Computed values

SnGeO4 (I41/a, #88) was studied in DFT-PBEsol (remark: without LO-TO splitting), where its top optical phonon equals 766 cm⁻¹.

Within CHGNet 0.3.0 (machine-learned potential), zinc-blende CdS (F-43m) (+3% biaxial strain in the (001) plane, other dimensions held) is found to have an energy relative to the unstrained cell of 13.88 meV/atom and a mean in-plane stress, positive in tension of 2.551 GPa.

AlTaO4 (P-4m2, #115) was studied in DFT-PBEsol, where its energy of formation equals -3.01 eV per atom.

Within DFT-r2SCAN, Ti3V2N5 (R-3m, #166) (uniaxial strain ∥ [0001]: +1%) is found to have a lattice constant a of 2.957 Å, a lattice constant c of 36.49 Å, a density of 5.688 g/cm³, a mean distance to the nearest neighbour of 2.091 Å, a shortest distance from N to its first shell of neighbours of 2.081 Å and a longest distance from N to its first shell of neighbours of 2.121 Å.

In5AlP5As (P3m1, #156) (uniaxial strain ∥ [1-100]: +0.8%) was studied in GFN1-xTB (tight binding), where its energy relative to the unstrained cell equals 0.334 meV/atom and its uniaxial stress, positive in tension equals 0.530 GPa.

Within PET-OMat-S (machine-learned potential), CaAl2 (I4/mmm, #139) is found to have a lowest optical phonon at the zone centre (negative if imaginary) of 163.5 cm⁻¹.

Within r2SCAN+D4, A-La2O3 (under biaxial strain of +1.5% in the (10-10) plane, other dimensions fixed) is found to have a mean electron mass of 1.31 electron masses.

Within r2SCAN+SOC, a sheet of ReSSe is found to have a theoretical band gap of 0.00 eV.

Within PBE+D3(BJ), FeZnAsCl (Cm) (-2.4% biaxial strain in the (001) plane) is found to have a largest spin moment on one atom of 3.076 μB, an energy relative to the unstrained cell of 4.906 meV/atom and a mean in-plane stress, positive in tension of -1.519 GPa.

Within DFT-r2SCAN, Hf2SnSiO8 (I-4m2, #119) (remark: doubtful: it includes the strain energy of another functional's geometry) is found to have an energy of formation of -3.04 eV per atom.

Sn4Pb9Si3 (P3m1, #156) was studied in DFT-r2SCAN, where its volume equals 35.5 Å³ per atom.

IrP2 (P21/c, #14) was studied in DFT-PBEsol, where its mean distance from the P site to its 4 nearest neighbours equals 2.329 Å.

NaTiNCl (R3m, #160) was studied in PET-OMat-S (machine-learned potential), where its lowest optical phonon at the zone centre (negative if imaginary) equals 103.3 cm⁻¹.

Within DFT-PBEsol, SrCaScIrO6 (F-43m, #216) is found to have a net moment of 0.01 μB per atom.

Within DFT-PBE, a sheet of PbTiBr6 (+0.8% uniaxial strain along a shortest lattice vector) is found to have an ionization potential of 6.56 eV.

Ca2PI (R-3m, #166) (uniaxial strain ∥ [11-20]: -1.2%) was studied in DFT-PBE, where its mean transverse strain equals 0.288 %.

Al7Te10 (R32, #155) (+0.5% isotropic strain within the (10-10) plane) was studied in DFT-PBEsol, where its theoretical smallest direct gap equals 1.435 eV.

Sc2AlN3 (P-3m1) (+2% uniaxial strain along [1-100]) was studied in rSCAN, where its energy relative to the unstrained cell equals 4.546 meV/atom and its uniaxial stress, positive in tension equals 7.095 GPa.

Within rigid-ion Morse (force field), ilmenite-type ZnTiO3 (R-3) (+2.4% biaxial strain in the (11-20) plane) is found to have an energy relative to the unstrained cell of 10.53 meV/atom and a mean in-plane stress, positive in tension of 6.311 GPa.

Within PBE+D3(BJ), In4TeSeS2 (P3m1) is found to have a volume of 28.7 Å³ per atom.

BaPbZr2O6 (Cmcm, #63) was studied in DFT-PBE, where its energy of formation equals -2.90 eV per atom.

FeSeO4 (Cmcm) was studied in MACE-MPA-0 (machine-learned potential) (remark: not the ground state; doubtful: it relaxed to a cell whose proportions differ from the given one's by over 8%), where its shear modulus (Hill average) equals 40.15 GPa, its Young's modulus (Hill average) equals 101.9 GPa, its Poisson's ratio (Hill average) equals 0.269, its longitudinal speed of sound in a polycrystal equals 5.439 km/s, its transverse speed of sound in a polycrystal equals 3.058 km/s and its elastic Debye temperature equals 432.9 K.

Cd2Nb (Fddd) was studied in DFT-PBE, where its density of states within about 0.4 eV of the Fermi level equals 0.632 states/eV per atom.

When CeO2 (Fm-3m) is measured, the smallest direct gap is 3.37 eV (fluorite, powder, diffuse reflectance). ceria (CeO2) (Fm-3m, #225) was studied in DFT-PBE, where its theoretical smallest direct gap equals 1.940 eV.